MACE-MPA-0 (a learned potential that was trained on PBE), at its own relaxed structure and not DFT's gives HfAg (P4/nmm) an atomic volume of 19.4 Å3/atom.
vdW-DF3-opt2 gives C15 HfV2 (Fd-3m) an atomic volume of 15.8 Å3/atom. In the lab, it shows a volume of 16.80 Å³/atom (diffraction).
LAK gives chalcopyrite AgGaSe2 (I-42d) an atomic volume of 26.4 Å3/atom. In the lab, it shows a volume of 24.26 Å³/atom (diffraction).
RPBE predicts that marcasite iron ditelluride has an atomic volume of 21.9 Å3/atom. When FeTe2 (Pnnm) is measured, the volume is 21.44 Å³/atom (diffraction).
AM05 predicts that monoclinic manganese thiophosphate (MnPS3) (No. 12) (remark: it relaxed far from the starting structure) has an atomic volume of 31.0 Å3/atom.
PBE0 predicts that chalcopyrite copper aluminum selenide (No. 122) has an atomic volume of 21.9 Å3/atom. In the lab, it shows a volume of 21.54 Å³/atom (diffraction).
LDA predicts that chalcopyrite lithium gallium ditelluride has an atomic volume of 28.1 Å3/atom.
r2SCANh predicts that inverse perovskite barium lithium fluoride has an atomic volume of 12.6 Å3/atom.
LDA gives orthorhombic Sr2SnS3F2 (No. 62) an atomic volume of 19.5 Å3/atom. In the lab, it shows a volume of 20.79 Å³/atom (diffraction).
LAK predicts that SmRh2 (Fd-3m) has an atomic volume of 19.0 Å3/atom. In experiments on it, the volume is 17.86 Å³/atom (diffraction).
MACE-MPA-0 (a learned potential that was trained on PBE), at its own relaxed structure and not DFT's predicts that hexagonal Sc5Ga3 (No. 193) has an atomic volume of 21.3 Å3/atom.
PBEsol gives beta-gallium sesquiselenide an atomic volume of 24.4 Å3/atom. In experiments on Ga2Se3 (Cc), the volume is 24.56 Å³/atom (diffraction).
MS2 gives rock-salt praseodymium monoarsenide an atomic volume of 27.4 Å3/atom. Experimentally, it has a volume of 26.96 Å³/atom (diffraction).
revPBE+D3 predicts that olivine-type Mg2GeSe4 has an atomic volume of 23.0 Å3/atom.
r2SCAN gives full-Heusler Co2FeSi an atomic volume of 10.9 Å3/atom.
r2SCAN+rVV10 predicts that Ni3S2 (R32) has an atomic volume of 13.0 Å3/atom. In the lab, it shows a volume of 13.60 Å³/atom (diffraction).